Calculated properties

Pb2Cd2SSe3 [Pm] was studied in PET-MAD-S 1.6 (machine-learned potential), where its G_VRH equals 22.55 GPa, its modulus of elasticity (Hill average) equals 59.86 GPa, its Voigt-Reuss-Hill Poisson ratio ν_VRH equals 0.328, its aggregate compressional wave velocity VP equals 3.439 km s⁻¹, its polycrystalline shear wave velocity equals 1.742 km s⁻¹ and its Debye temperature from elastic wave velocities equals 197.8 K.
Within DFT-PBEsol, Ta2O5 [Cmmm] (at 1.5 GPa) is found to have a G_VRH of 70.39 GPa, a modulus of elasticity (Hill average) of 192.2 GPa, a Voigt-Reuss-Hill Poisson ratio ν_VRH of 0.365, an aggregate compressional wave velocity VP of 6.585 km s⁻¹ and a polycrystalline shear wave velocity of 3.037 km s⁻¹. Measurements on Ta2O5 (phase not stated) find a shear modulus of 58 GPa (effective C44 of textured sputtered film, surface acoustic waves), a Young's modulus of 117 GPa (solid (dense) thin film), a Poisson's ratio of 0.23 (deposited film), a longitudinal speed of sound of 4.8 km/s (textured sputtered film, surface acoustic waves) and a transverse speed of sound of 2.6 km/s (textured polycrystalline sputtered film).
CaFeRuGe₂ [I4̄m2, no. 119] was studied in PET-OMat-S (machine-learned potential), where its G_VRH equals 40.16 GPa, its modulus of elasticity (Hill average) equals 105.5 GPa, its C11 equals 142.0 GPa, its C12 equals 55.55 GPa, its C13 equals 82.46 GPa and its C33 equals 121.5 GPa.
Within PET-OMat-S (machine-learned potential), La₂PtS [R3̄m, no. 166] is found to have a G_VRH of 21.55 GPa, a modulus of elasticity (Hill average) of 58.02 GPa, a C11 of 91.34 GPa, a C12 of 42.80 GPa, a C13 of 50.15 GPa and a C33 of 97.98 GPa.
Within DFT-r2SCAN, KSeO2H [P21/m] is found to have a G_VRH of 9.16 GPa, a modulus of elasticity (Hill average) of 23.68 GPa, a Voigt-Reuss-Hill Poisson ratio ν_VRH of 0.292, an aggregate compressional wave velocity VP of 3.271 km s⁻¹ and a polycrystalline shear wave velocity of 1.773 km s⁻¹.
Ag₂Ga₂GeO₆ [C2/m, no. 12] was studied in B3LYP, where its G_VRH equals 39.49 GPa, its modulus of elasticity (Hill average) equals 106.4 GPa, its maximum phonon frequency at Γ (simulation cell) equals 659.0 1/cm, its Voigt-Reuss-Hill Poisson ratio ν_VRH equals 0.347, its aggregate compressional wave velocity VP equals 5.292 km s⁻¹ and its polycrystalline shear wave velocity equals 2.562 km s⁻¹.
TiMoRu₃Co₃ [P4mm, no. 99] was studied in PET-OMat-S (machine-learned potential), where its G_VRH equals 107.7 GPa, its modulus of elasticity (Hill average) equals 278.9 GPa, its C11 equals 314.0 GPa, its C12 equals 173.9 GPa, its C13 equals 185.7 GPa and its C33 equals 322.5 GPa.
NbTa3 [P4/mmm] was studied in PET-OMAD-S (machine-learned potential), where its G_VRH equals 22.45 GPa, its modulus of elasticity (Hill average) equals 64.49 GPa, its C11 equals 198.7 GPa, its C12 equals 150.9 GPa, its C13 equals 154.4 GPa and its C33 equals 197.0 GPa.
Li2BaGeO4 [I-42m] was studied in SevenNet-l3i5 (machine-learned potential), where its G_VRH equals 32.88 GPa, its modulus of elasticity (Hill average) equals 85.86 GPa, its C11 equals 123.5 GPa, its C12 equals 61.01 GPa, its C13 equals 50.01 GPa and its C33 equals 100.2 GPa.
Within PET-OMat-S (machine-learned potential), Hf₂NbInC [P4/mmm, no. 123] is found to have a G_VRH of 52.81 GPa, a modulus of elasticity (Hill average) of 141.4 GPa, a C11 of 229.9 GPa, a C12 of 88.62 GPa, a C13 of 101.1 GPa and a C33 of 285.2 GPa.
CuInSe₂ [P3m1, no. 156] was studied in PET-OMAD-S (machine-learned potential), where its G_VRH equals 18.55 GPa, its modulus of elasticity (Hill average) equals 50.09 GPa, its E − E(I4̄2d) equals 52.45 meV/atom, its Voigt-Reuss-Hill Poisson ratio ν_VRH equals 0.350, its aggregate compressional wave velocity VP equals 3.721 km s⁻¹ and its polycrystalline shear wave velocity equals 1.786 km s⁻¹. Measurements on CuInSe2 (I-42d) find a shear modulus of 21.81 GPa (polycrystal, 295 K, from pulse-echo speeds of sound), a Poisson's ratio of 0.35 (polycrystal, 295 K, from pulse-echo speeds of sound), a longitudinal speed of sound of 4.143 km/s (polycrystal, 295 K, ultrasonic pulse-echo) and a transverse speed of sound of 1.982 km/s (polycrystal, 295 K, ultrasonic pulse-echo). Measurements on CuInSe2 (chalcopyrite, I-42d) find a Young's modulus of 68.8 GPa (ultrasound).
Within SevenNet-0+D3(BJ) (machine-learned potential), IrSnSe [P2₁/c, no. 14] is found to have a G_VRH of 31.99 GPa, a modulus of elasticity (Hill average) of 88.46 GPa, a Voigt-Reuss-Hill Poisson ratio ν_VRH of 0.383, an aggregate compressional wave velocity VP of 3.951 km s⁻¹, a polycrystalline shear wave velocity of 1.722 km s⁻¹ and a Debye temperature from elastic wave velocities of 213.3 K.
Within PET-OMat-S (machine-learned potential), SrSiAs2 [I-42d] is found to have a G_VRH of 16.63 GPa, a modulus of elasticity (Hill average) of 44.21 GPa, a C11 of 105.7 GPa, a C12 of 40.21 GPa, a C13 of 29.37 GPa and a C33 of 37.88 GPa.
ZnAlGaSe₃Te [P1, no. 1] was studied in PET-OMAD-S (machine-learned potential), where its G_VRH equals 23.96 GPa, its modulus of elasticity (Hill average) equals 59.53 GPa, its maximum phonon frequency at Γ (simulation cell) equals 353.0 1/cm, its mixing enthalpy with respect to P1 ZnAl₂Se₃Te and P1 ZnGa₂Se₃Te equals 2.169 meV/atom, its Voigt-Reuss-Hill Poisson ratio ν_VRH equals 0.242 and its aggregate compressional wave velocity VP equals 3.764 km s⁻¹.
Within PET-OMat-S (machine-learned potential), HfCoGe₂ [P4/nmm, no. 129] is found to have a G_VRH of 76.54 GPa, a modulus of elasticity (Hill average) of 192.3 GPa, a C11 of 215.0 GPa, a C12 of 83.74 GPa, a C13 of 100.0 GPa and a C33 of 185.6 GPa.
Zn2SiSeS3 [P1] was studied in PET-OMAD-S (machine-learned potential), where its G_VRH equals 29.36 GPa, its modulus of elasticity (Hill average) equals 73.22 GPa, its Voigt-Reuss-Hill Poisson ratio ν_VRH equals 0.247, its aggregate compressional wave velocity VP equals 4.725 km s⁻¹, its polycrystalline shear wave velocity equals 2.739 km s⁻¹ and its Debye temperature from elastic wave velocities equals 332.1 K.
Within SevenNet-l3i5+D3(BJ) (machine-learned potential), BiTeF [P6₃mc, no. 186] is found to have a G_VRH of 8.10 GPa, a modulus of elasticity (Hill average) of 22.64 GPa, a C11 of 63.11 GPa, a C12 of 37.05 GPa, a C13 of 23.30 GPa and a C33 of 46.20 GPa.
Within DFT (LDA), Cs2PbCl4Br2 [I4/mmm] is found to have a G_VRH of 9.45 GPa, a modulus of elasticity (Hill average) of 24.41 GPa, a C11 of 31.86 GPa, a C12 of 10.23 GPa and a C13 of 16.45 GPa.
ordered In₀.₅Ga₀.₂₅Al₀.₂₅P [P4̄m2, no. 115] was studied in PET-OMAD-S (machine-learned potential), where its G_VRH equals 34.03 GPa, its modulus of elasticity (Hill average) equals 88.22 GPa, its C11 equals 126.2 GPa, its C12 equals 33.13 GPa, its C13 equals 56.73 GPa and its C33 equals 103.5 GPa.
Within DFT-PBEsol, Fr3HBrCl [C2/m] is found to have a G_VRH of 5.58 GPa, a modulus of elasticity (Hill average) of 14.28 GPa, a maximum phonon frequency at Γ (simulation cell) of 535.6 1/cm, a mixing enthalpy with respect to P3̄m1 Fr₃HCl₂ and P3̄m1 Fr₃HBr₂ of 2.688 meV/atom, a Voigt-Reuss-Hill Poisson ratio ν_VRH of 0.280 and an aggregate compressional wave velocity VP of 1.876 km s⁻¹.
MgAg₂SiS₄ [I4̄2m, no. 121] was studied in PET-OMat-S+D3(BJ) (machine-learned potential), where its G_VRH equals 16.38 GPa, its modulus of elasticity (Hill average) equals 45.33 GPa, its C11 equals 78.46 GPa, its C12 equals 58.75 GPa, its C13 equals 56.65 GPa and its C33 equals 84.34 GPa.
Ca3PtAl3Sn2 [P-62m] was studied in PET-OMAD-S (machine-learned potential), where its G_VRH equals 42.05 GPa, its modulus of elasticity (Hill average) equals 103.1 GPa, its C11 equals 103.3 GPa, its C12 equals 29.18 GPa, its C13 equals 46.65 GPa and its C33 equals 117.8 GPa.
Ti₃VCN₃ [R3m, no. 160] was studied in PET-MAD-S 1.6 (machine-learned potential), where its G_VRH equals 154.1 GPa, its modulus of elasticity (Hill average) equals 385.5 GPa, its C11 equals 450.1 GPa, its C12 equals 147.0 GPa, its C13 equals 175.3 GPa and its C33 equals 424.7 GPa.
V₃Cr [Immm, no. 71] was studied in DFT-PBEsol (remark: doubtful: two programs disagree under PBEsol), where its G_VRH equals 36.95 GPa, its modulus of elasticity (Hill average) equals 104.8 GPa, its Voigt-Reuss-Hill Poisson ratio ν_VRH equals 0.419, its aggregate compressional wave velocity VP equals 6.224 km s⁻¹, its polycrystalline shear wave velocity equals 2.324 km s⁻¹ and its Debye temperature from elastic wave velocities equals 339.0 K.